When HfW in Pm-3m, no. 221 is calculated with PBE, the formation energy is 0.21 eV/atom.
In experiments on CuSbSe2 (Pnma), the formation enthalpy is -98.4 kJ/mol, or -0.255 eV per atom (at 298 K, by electromotive force measurements). We ran r2SCAN on příbramite (copper antimony diselenide) and found that its formation energy is -0.17 eV/atom.
When La₂PI₂ in P-3m1, no. 164 is calculated with vdW-DF3-opt2, the formation energy is -1.62 eV/atom.
When PbAl₂S₄ in Cccm, no. 66 is calculated with r2SCAN, the formation energy is -1.12 eV/atom.
We ran r2SCAN on Be₂P₂O₇ (beryllium diphosphate) in Pmn2₁, no. 31 and found that its formation energy is -2.62 eV/atom.
We ran r²SCAN+rVV10 on InZrF₇ in P2₁, no. 4 and found that its formation energy is -3.52 eV/atom.
We ran r2SCAN on Zr₅Au₂O in I4/mmm, no. 139 and found that its formation energy is -1.05 eV/atom.
We ran r2SCAN on Li4(SO4)S in I41/amd and found that its formation energy is -1.79 eV/atom.